titanium monotelluride (TiTe) [No. 129]; r²SCAN+rVV10 (remark: metallic, and in good metals electrons carry most of the heat); B/G: 1.37; longitudinal wave velocity: 3.90 km/s; vt: 2.37 km/s; average acoustic velocity: 2.62 km/s; T_Debye: 276 K; κL,min: 0.60 W m-1 K-1
HfTiN [Cmmm]; r²SCAN (remark: metallic, and in good metals electrons carry most of the heat); electronic contribution to the thermal conductivity at 300 K (Wiedemann–Franz law): 24 W m-1 K-1; B/G: 1.82; longitudinal wave velocity: 6.11 km/s; vt: 3.44 km/s; average acoustic velocity: 3.83 km/s; T_Debye: 475 K; κL,min: 1.3 W m-1 K-1
EuSO4 [Pnma]; r²SCAN; total magnetic moment per atom: 1.17 Bohr magnetons per atom
Li7Mg [Fm-3m]; r²SCAN; lightness in the CIE L*a*b* color space: 92; a* value: 2; yellowness (b*): 6; metric chroma C*ab: 6
Mn2VGa [No. 225]; r²SCAN; calculated bandgap energy: 0.00 eV
KAgCeCl6 [No. 163]; r²SCAN+rVV10; calculated smallest valence-to-conduction band separation at the same k-point: 0.78 eV
LaCoCuAl5 [Imm2]; r²SCAN; formation enthalpy: -0.46 eV atom⁻¹
YCu2Zn4 [No. 139]; r²SCAN; free-carrier plasma energy without interband screening: 5.40 eV; smallest eigenvalue of the unscreened plasma frequency tensor: 5.07 eV; lowest plasmon frequency: 13.57 eV; localized surface plasmon resonance quality factor −ε1/ε2 at 633 nm: 0.21; solar absorptivity of the opaque material: 39 %; visible light transmittance of a 10 nm film: 25 %
RbTl(SO4)2 [R32]; r²SCAN; mean Bader atomic volume of rubidium: 26.3 Å^3; mean Bader atomic volume of thallium: 15.7 Å^3; mean Bader atomic volume of sulfur: 3.6 Å^3; mean Bader atomic volume of oxygen: 15.9 Å^3
YAg2Al2 [No. 139]; r²SCAN; width of the hyperbolic region: 0.00 eV; avg. Im ε_inter for λ from 800 to 2500 nm: 25
CaCuSi2 [No. 11]; r²SCAN; elastic tensor component C11: 127 GPa; elastic tensor component C12: 44.1 GPa; elastic tensor component C13: 40.5 GPa; elastic tensor component C22: 189 GPa; elastic tensor component C23: 59.8 GPa; elastic tensor component C33: 180 GPa
Ba2SnS4 [No. 14]; r²SCAN+rVV10; energy spacing of the two uppermost valence bands: 0.00 eV
Au4Zn5Al [C2/m]; r²SCAN; mean Bader atomic volume of gold: 21.5 Å^3; mean Bader atomic volume of zinc: 12.3 Å^3; mean Bader atomic volume of aluminum: 7.6 Å^3
Sr2NiCu6Zn [No. 12]; r²SCAN; main component Vzz of the EFG tensor at Sr: 1.91 ×10²¹ V/m²; EFG asymmetry parameter η at the Sr site: 0.87; absolute value of the nuclear quadrupole coupling constant of strontium: 14.1 MHz; highest ν_NQR(Sr): 2.19 MHz; main component Vzz of the EFG tensor at Ni: -2.90 ×10²¹ V/m²; EFG asymmetry parameter η at the Ni site: 0.20
Y12Pd5In [No. 71]; r²SCAN; resistivity–mean free path product along the worst axis: 45.5 ×10⁻¹⁶ Ω m²
Y2AlSi2 [No. 127]; r²SCAN; atomic volume: 20.2 A^3/atom [lab value: Y2AlSi2 (Immm): volume 20.17 Å³/atom (diffraction)]